Si dimer terminated by F on the left atom and H on the right by Quantum ESPRESSO (PBE, equivalent core) => ΔEB(Si 2p) of the left atom 1.09 eV, Si 2p CLS (right atom) 0.17 eV
CoO₂ in P-3m1, No. 164 by DFT (PBE) => net magnetic moment μ 0.0 Bohr magnetons per atom
Ag2CrO5 in C2/m by DFT (r2SCAN) => net magnetic moment μ 0.0 Bohr magnetons per atom
PaYSr₂O₆ in P2₁/c, No. 14 by DFT (r2SCAN) => volume 16 A^3/atom
CuI grown at 350 °C (anion share 0.77) with Zn at a doping level of 10^17 cm⁻³ by VASP (PBEsol with hybrid band edges) => log10 p (cm^-3) 19.17, acceptor energy level 0.150 eV
Pd₃Rb₂Sb in R-3m, No. 166 by DFT (r2SCAN) => volume 23 A^3/atom
BiNaCl₆ in R-3, No. 148 by DD-RSH-CAM with spin-orbit coupling => calculated band-gap energy 2.8 eV
(0001) InGeSbO₆ surface in P312, No. 149 by r²SCAN+rVV10 => ionisation energy 7.8 eV
(111) Ac₃La surface in Pm-3m, No. 221 by DFT (PBE) => surface energy γ 0.6 J/m^2
Ho3Ir2Pt in P-3m1 by DFT (r2SCAN) (remark: 4f moments left out) => net magnetic moment μ 0.0 Bohr magnetons per atom
PtTe₅ in P2/m, No. 10 by r²SCAN+D4 => ρ_calc 7.85 g/cc, energy relative to competing phases 41 meV/atom, density of states at the Fermi level 0.26 per eV per atom
ZnBi₂O₆ in P-31m, No. 162 by DFT (r2SCAN) => volume 13 A^3/atom
Au₃ThN in P4/nmm, No. 129 by DFT (r2SCAN) => volume 20 A^3/atom
(100) AgS surface in Fm-3m, No. 225 by DFT (r2SCAN) => work function 5.5 eV
BiNaO₃ in Cmcm, No. 63, gap: HSE06, wavelength: 589, thickness: 500 by DFT (r2SCAN) => calculated Kane energy EP of the lowest direct interband transition 0.39 eV
YNa₂CsCl₆ in Pc, No. 7 by r²SCAN+rVV10 => ρ_calc 2.87 g/cc, cohesive energy of the solid 3.95 eV/atom
HF with O=C(O)C(F)Cl, 170 °C, 5000 Pa by B3LYP-D3(BJ) saddle energies with OrbMol vibrations in Eyring rates (remark: the pressure is the additive's, beside 1,000 Pa of HF) => share of the nitride etch rate (ER) from the helper molecule 0.99, log10 of the nitride selectivity 6.33
SiO2: α-quartz with 1 N, 2 Na and 2 H added, and 1 O removed, in charge state +1, structure efddf3 by DFT (r2SCAN) => energy relative to the starting structure -2.98 eV
defect chalcopyrite Al₂ZnSe₄ by hybrid DFT (HSE06) => calculated minimum direct energy gap 3.36 eV [experimental value: band gap = 3.5 eV (single crystal, 298 K)]
AcO in Fm-3m, (111) surface by DFT (PBE) => surface energy γ 0.6 J/m^2
AlOI in Pca21 by DFT (r2SCAN) => ε_elec from r2SCAN 3.50
YNpO4 in R-3m by DFT (r2SCAN) => energy gain of the most stable spin configuration, collinear or otherwise, over ferromagnetic alignment 86 meV per magnetic atom
Co₂B in I4/mcm, No. 140 by DFT (r2SCAN) => maximum local magnetic moment 1.43 Bohr magnetons, absolute value of the spin polarization at EF 47 %, energy of the lowest non-ferromagnetic order relative to the ferromagnetic state 46 meV per magnetic atom [experimental value: ordered moment = 0.76 μB (tetragonal I4/mcm, for Co, magnetization)]
PdY₂La in Pnma, No. 62 by DFT (r2SCAN) => maximum local magnetic moment 0.09 Bohr magnetons, saturation magnetization 0.09 T, absolute value of the spin polarization at EF 28 %
Si: silicon with 2 Sn added and 3 Si removed, structure 5fcc56 by our DFT code (PBEsol) => energy relative to the starting structure 0.14 eV
CsTi2Se3S in R-3m, (0001) surface by DFT (PBE) => work function 0.9 eV
(10-11) BiPdLa surface in P6₃/mmc, No. 194 by r²SCAN+rVV10 => surface energy γ 1.0 J/m^2
Ru(0001)-supported Pt₃Sn at a temperature of 150 °C by RPBE harmonic vibrations => stretching frequency ν(M–CO) at the on-top site 441 cm-1, C-O bond stretching frequency of CO in the on-top position 2054 cm-1
HfCuCsBr₆ in P1, No. 1 by r²SCAN+rVV10 => calculated band-gap energy 2.6 eV
HfSnGeO6 in P312 by hybrid DFT (HSE06) => calculated minimum direct energy gap 5.41 eV
(131) Ga₂NiNd surface in Cmmm, No. 65 by RPBE => RPBE energy barrier for N₂ dissociation from the molecularly adsorbed state 1.61 eV, RPBE activation energy for N₂ dissociation from the gas phase 1.19 eV, RPBE dissociative adsorption energy of N₂ (adjacent fragments) -0.71 eV, RPBE energy of the N₂ dissociation transition state relative to the gas-phase molecule and clean surface 1.19 eV, non-dissociative N₂ adsorption energy with the RPBE functional -0.42 eV
GaBe₂AsTe₂ in Imm2, No. 44 by r²SCAN+rVV10 => ρ_calc 5.16 g/cc, cohesive energy of the solid 3.58 eV/atom